AlAg3 (space group Cmmm) was studied in AM05, where its cell volume per atom equals 16.2 Å^3/atom.

ZnNiHf4 (space group Cmmm) was studied in r2SCAN meta-GGA, where its cell volume per atom equals 18.6 Å^3/atom.

Au8WHf (space group Cmmm) was studied in vdW-DF-cx, where its DOS within ~0.2 eV of E_F equals 0.532 states/eV per atom.

SrLi2S2 (space group P-3m1) was studied in DFT (PBEsol), where its bulk modulus B_0 equals 47 GPa.

SrC2 (space group C2/m) was studied in r2SCAN meta-GGA, where its calculated bandgap equals 2.77 eV.

K3CsSSe (space group R3m) was studied in HSE06 hybrid DFT (remark: doubtful: it includes the strain energy of another functional's geometry), where its enthalpy of mixing ΔH_mix from the R-3m end members Cs4SSe and K4SSe equals 19.79 meV per atom.

Zn2GeSiN4 (space group I-4) was studied in PBEsol+U, where its calculated minimum direct band gap equals 2.837 eV.

Within PET-OMAD-S (machine-learned potential), AlInBa (space group I4/mmm) (remark: without LO-TO splitting) is found to have a maximum zone-center phonon frequency (no LO-TO splitting) of 203 cm⁻¹.

Ni2LuMgP2 (space group P-3m1) was studied in DFT (PBEsol), where its lowest optical-branch frequency at the BZ center (negative for an imaginary mode) equals 59.91 cm⁻¹, its basal-plane resistivity due to electron-phonon scattering at 300 K equals 13.42 μΩ cm, its ρ_c (phonon-limited, 300 K) equals 106.4 μΩ cm, its λ equals 0.331 and its electronic MFP λ_e (T = 300 K) equals 8.730 nm.

RuRhPtAl3 (space group Amm2) (-3% biaxial strain in the (001) plane) was studied in r2SCAN meta-GGA, where its lattice parameter a equals 2.992 Å, its lattice parameter b equals 4.053 Å, its c-axis lattice parameter equals 12.87 Å, its ρ equals 10.21 g/cm3, its nearest-neighbor distance averaged over all atoms equals 2.521 Å and its shortest Rh–neighbor distance in the first coordination shell equals 2.523 Å.

RhRbTe2 (space group R-3m) was studied in TM, where its average electron effective mass equals 0.21 m_0.

SnAlCuSe4 (space group I-4) (+2% biaxial strain in the (001) plane) was studied in LAK, where its elastic strain energy equals 3.201 meV per atom and its mean in-plane stress σ_∥ (positive = tensile) equals 0.950 GPa.

Within HSE06 hybrid DFT, Nb3HfSe6 (space group R-3) is found to have a cell volume per atom of 23.9 Å^3/atom.

Experiment gives AlB2 (P6/mmm) a formation enthalpy of -16 kcal/mol (298 K). AlB2 (space group P6/mmm) was studied in HSE06 hybrid DFT (remark: doubtful: it includes the strain energy of another functional's geometry), where its enthalpy of formation equals -0.05 eV per atom.

Within PBEsol+DMFT, Sn2TiS3Se3 (space group P3m1) (on the lattice of ZrSn2S3Se3) is found to have a largest persistent d-electron local moment in the paramagnet of 0.047 μB and a largest instantaneous d-electron local moment of 1.420 μB.

AlBN2 (space group P-4m2) (-1% biaxial strain in the (001) plane) was studied in DFT (PBEsol), where its calculated minimum direct band gap equals 3.046 eV.

GaAlN2 (space group R3m) (+0.8% biaxial strain in the (0001) plane) was studied in r2SCAN meta-GGA (remark: without LO-TO splitting), where its maximum zone-center phonon frequency (no LO-TO splitting) equals 794 cm⁻¹.

Ti2SiGeO8 (space group I-4m2) was studied in r2SCAN meta-GGA, where its lowest optical-branch frequency at the BZ center (negative for an imaginary mode) equals 134.3 cm⁻¹.

As measured, SrSi2 (P4332) has a volume of 23.26 Å³/atom (diffraction). Within r2SCAN meta-GGA, cubic SrSi2 is found to have a cell volume per atom of 23.3 Å^3/atom.

Within SCAN+rVV10, Cd2ZnMgS2Se2 (space group Pm) is found to have a calculated bandgap of 1.54 eV.

Within PET-OMat-S (machine-learned potential), IrNbSi2 (space group Pmc2_1) (remark: without LO-TO splitting) is found to have a maximum zone-center phonon frequency (no LO-TO splitting) of 468 cm⁻¹.

Within r2SCAN meta-GGA, NiIr4Si2 (space group R-3m) is found to have a lattice parameter a of 4.054 Å, a c-axis lattice parameter of 19.97 Å, a ρ of 15.49 g/cm3, a nearest-neighbor distance averaged over all atoms of 2.442 Å, a shortest Ni–neighbor distance in the first coordination shell of 2.481 Å and a maximum first-shell bond length around nickel of 2.497 Å.

Al3InSb4 (space group P3m1) (+3% biaxial strain in the (11-20) plane) was studied in r2SCAN+D3(BJ), where its elastic strain energy equals 18.69 meV per atom and its mean in-plane stress σ_∥ (positive = tensile) equals 3.184 GPa.

Within r2SCAN meta-GGA, infinite-layer NiLaO2 (-2% biaxial strain in the (100) plane) (remark: doubtful) is found to have a lowest optical-branch frequency at the BZ center (negative for an imaginary mode) of 103.0 cm⁻¹.

Pt4Ru2ScZr5 (space group I4mm) was studied in SG4, where its DOS within ~0.4 eV of E_F equals 0.707 states/eV per atom and its enthalpy of mixing ΔH_mix from the P4/mmm end members Sc3RuPt2 and Zr3RuPt2 equals -1.945 meV per atom.

Measurements on unstrained AlFeCo2 (Fm-3m) find a saturation moment per atom of 1.24 μB (bulk). Within LDA (VWN), full-Heusler AlFeCo2 (-1% biaxial strain in the (001) plane) is found to have a net magnetization of 1.21 Bohr magnetons per atom.

Within r2SCAN+D3(BJ), Mo2S2SeTe (space group Cm) (+2% biaxial strain in the (100) plane, other dimensions held) is found to have a lowest optical-branch frequency at the BZ center (negative for an imaginary mode) of 105.9 cm⁻¹.

Within r2SCAN meta-GGA, Zn2Hg3STe4 (space group Cm) is found to have a cell volume per atom of 30.5 Å^3/atom.

Within r2SCAN meta-GGA, La2Rh4NiPdB2 (space group I4/mmm) (+3% uniaxial strain along [001]) is found to have a lowest optical-branch frequency at the BZ center (negative for an imaginary mode) of 24.13 cm⁻¹.

HfBa2Se4 (space group I4/mmm) was studied in PET-OMAD-S+D3(BJ) (machine-learned potential), where its C44 equals 15.65 GPa, its VRH Poisson's ratio equals 0.301, its speed of sound (longitudinal, polycrystalline) equals 3.817 km/s, its polycrystalline transverse sound velocity equals 2.037 km/s and its Debye temperature derived from elastic moduli equals 220.1 K.

PtHfS4 (space group P-3m1) (-1% biaxial strain in the (0001) plane) was studied in rVV10, where its cell volume per atom equals 20.8 Å^3/atom.

Within GAM, YBa2SbO6 (space group R-3) is found to have a lowest optical-branch frequency at the BZ center (negative for an imaginary mode) of 54.39 cm⁻¹, an average electronic part of the relative permittivity of 4.105, a long-wavelength index of refraction (isotropic average) of 2.026 and an optical birefringence (extraordinary minus ordinary) of 0.000.